First-principles data

We ran r2SCAN+rVV10 on AgCuInGaTe<sub>4</sub> (I-4, no. 82) and found that its lattice thermal conductivity along a at 300 K by the Boltzmann equation in r2SCAN is 3.67 W/(m K), its lattice thermal conductivity along b at 300 K by the Boltzmann equation in r2SCAN is 3.67 W/(m K), its lattice thermal conductivity along c at 300 K by the Boltzmann equation in r2SCAN is 3.35 W/(m K), its free path beyond which half of the heat is carried at 300 K by the Boltzmann equation in r2SCAN is 128.8 nm, its mean lattice thermal conductivity with one isotope of each element at 300 K by the Boltzmann equation in r2SCAN is 3.59 W/(m K) and its share of the heat-carrying phonons' scattering that is by four-phonon collisions at 300 K by the Boltzmann equation in r2SCAN is 20.5 %.

We ran r2SCAN+U on iron tetrafluoride (Fdd2, no. 43) and found that its density is 3.64 g/cm³ and its energy above competing phases is 38 meV/atom.

We ran r2SCAN meta-GGA on zinc-blende scandium nitride and found that its energy of formation is -1.83 eV per atom. In experiments on ScN (Fm-3m), the formation enthalpy is -313.8 kJ/mol, or -1.626 eV/atom (298.15 K).

We ran r2SCAN meta-GGA on CaHf<sub>4</sub>TiCo<sub>4</sub>PtSb<sub>6</sub> (P3m1, no. 156) and found that its net moment is 0.00 μB per atom.

We ran HSE06 hybrid DFT on alpha-silver gallium oxide and found that its volume is 12.0 Å³ per atom. Measurements on AgGaO2 (Pna21) find a volume of 13.59 Å³/atom (293 K, diffraction).

We ran TASK on zinc-blende GaAs (F-43m) and found that its calculated band gap is 1.54 eV. In experiments on it, the band gap is 1.43 eV (sphalerite, at Γ).

We ran r2SCAN+rVV10, from the optical spectrum on Li<sub>2</sub>TaO<sub>3</sub> (Immm, no. 71) and found that its plasma energy of the free electrons is 4.06 eV.

When TlAg<sub>2</sub>LaO<sub>4</sub> (P-3m1, no. 164) (temperature: 300, grain: 50) is calculated with Boltzmann equation in PET-MAD, on a structure that the potential relaxed and DFT didn't, the mean lattice thermal conductivity in grains of 50 nm at 300 K by the Boltzmann equation in a learned potential is 2.03 W/(m K).